Calculated properties

Formula, Symmetry, Case, Method, Remark, Result, measured
Sc3Te4, P-1, "P substituting for Te (4-fold site), 1 in 20", DFT-PBEsol, -, density of states within about 0.4 eV of the Fermi level 0.431 states/eV per atom, -
KCuSe, P63/mmc, "(11-20) surface, 6.2 Å film", DFT-HSE06, -, calculated band gap 2.62 eV, -
tetragonal intermetallic Ir₄CoAl₅(110) slab, P4/mmm, film thickness 8.4 Å, HSE12s, -, net magnetic moment 0.14 μB per atom, -
rhombohedral PtNi₂Ge₄ (platinum nickel germanide), R3̄m, "(101̄1) slab, film thickness 9.8 Å", DFT-PBEsol, -, density of states within about 0.2 eV of the Fermi level 0.438 states/eV per atom, -
Sn3Si3C4Ge2, Cm, -, DFT (LDA), -, calculated band gap 0.00 eV, -
TaW2Mo2Si10, I4/mmm, "Sb substituting for Si (next to 1 Mo, 5 Si and 4 W), 10% Sb", HSE03, -, density of states within about 0.4 eV of the Fermi level 0.209 states/eV per atom, -
monoclinic intermetallic Ba₅Mg₄In₄, C2/m, -, PET-OMAD-S (machine-learned potential), -, volume 33.9 Å³ per atom, -
monoclinic ZrTaSn₂Se₈ (zirconium tantalum tin selenide), P2/m, "two-dimensional crystal, 1 layer thick", HSE06+D3(BJ), -, calculated band gap 0.00 eV, -
CePd₂Si₂ (cerium palladium silicide), -, "(100) surface slab, approx. thickness 8 Å, La instead of the outermost Ce", DFT-PBEsol, doubtful, density of states within about 0.2 eV of the Fermi level 1.036 states/eV per atom, -
Hf5N4, R-3m, "(10-11) surface, 11.0 Å film", rev-vdW-DF2, -, work function 4.05 eV, -
Hf2Se3Te, Pm, "Sb substituting for Se (site 2 of 3), 1 in 12", mBEEF, doubtful: it includes the strain energy of another functional's geometry, substitution energy 2.68 eV, -
ScZrRuGa, P4mm, "(110) surface, 11.5 Å film", rev-vdW-DF2, -, work function 4.33 eV, -
PtZn7, Fm-3m, "Pd substituting for Pt, 25% Pd", DFT-HSE06, -, density of states within about 0.4 eV of the Fermi level 0.201 states/eV per atom, -
monoclinic K₂CaBr₄ (potassium calcium bromide), C2/m, -, DFT-HSE06, -, calculated smallest direct gap 5.395 eV, -
beta-bismuth monoiodide, -, "V_{I}× center (site 1 of 2), calculated in a cell of 24 atoms", DFT-r2SCAN, -, calculated widest gap near the Fermi level 0.406 eV; calculated gap between filled and empty levels 0.273 eV, undoped BiI (C2/m): band gap = 0.09 eV (ARPES)
TiWCo3Al3, P-4m2, "Mn substituting for W, 1 in 4", DFT-HSE06, -, density of states within about 0.4 eV of the Fermi level 0.279 states/eV per atom; spin polarisation near the Fermi level -19.32 %; net spin moment of the cell 28.91 μB; largest spin moment on one atom 3.807 μB, -
hexagonal intermetallic Y₃RhIn₂Al₃(101̄0) slab, P6̄2m, film thickness 18.5 Å, DFT (LDA), -, work function 3.71 eV, -
cubic intermetallic Hf₂MnIr, Fm3̄m, "V_{Mn}× center, calculated in a cell of 32 atoms", MS-B86bl, -, density of states within about 0.4 eV of the Fermi level 0.276 states/eV per atom, -
tetragonal LaIrGe₂Si(100) slab, I4mm, film thickness 4.4 Å, r²SCAN+SOC, -, surface energy 1.17 J/m², -
orthorhombic U₂CrN₃ (uranium chromium nitride), Immm, -, TASK, -, density of states within about 0.4 eV of the Fermi level 1.105 states/eV per atom; spin polarisation near the Fermi level 65.71 %; largest spin moment on one atom 2.554 μB, -
monoclinic SrPt₂As₂ (strontium platinum arsenide), P2₁/c, "(010) slab, film thickness 4.5 Å", DFT-PBEsol, -, density of states within about 0.4 eV of the Fermi level 0.451 states/eV per atom, -
gamma-nickel orthosilicate, -, "Na_{Ni} center, 1 out of 16", BEEF-vdW, doubtful: it includes the strain energy of another functional's geometry, substitution energy -1.28 eV, -
cubic Cr₄SnS₈ (chromium tin sulfide), F4̄3m, "(001) slab, film thickness 10.0 Å", DFT (LDA), -, density of states within about 0.2 eV of the Fermi level 0.323 states/eV per atom; spin polarisation near the Fermi level 71.97 %; largest spin moment on one atom 2.861 μB, -
ScSH, P-6m2, -, r²SCAN+D3(BJ)-ATM, -, formation energy -1.66 eV per atom, -